Q: What does r2SCAN meta-GGA give for AlNb₃C [#63]?
A: The volume is 15.1 Å3/atom.

Task: estimate the r2SCAN meta-GGA result for Sc₂Ba₃O₇ [#139].
Answer: volume 15.8 Å3/atom

Task: estimate the r2SCAN meta-GGA result for Mn5Al2B2 [Cmce].
Answer: volume 11.4 Å3/atom

Task: estimate the r2SCAN meta-GGA result for rhombohedral ScCuO₂.
Answer: volume 12.7 Å3/atom
Measurements on it find a volume of 12.75 Å³/atom (diffraction).

Task: estimate the r2SCAN meta-GGA result for AgLi₃F₆ [#146].
Answer: volume 10.4 Å3/atom

Task: estimate the r2SCAN meta-GGA result for ScCo [Pm-3m].
Answer: volume 15.4 Å3/atom
As measured, it has a volume of 15.55 Å³/atom (diffraction).

Task: estimate the r2SCAN meta-GGA result for Nb₅BaK₄O₁₅ [#12].
Answer: volume 13.0 Å3/atom

Task: estimate the r2SCAN meta-GGA result for Co₅Ti [#65].
Answer: volume 11.4 Å3/atom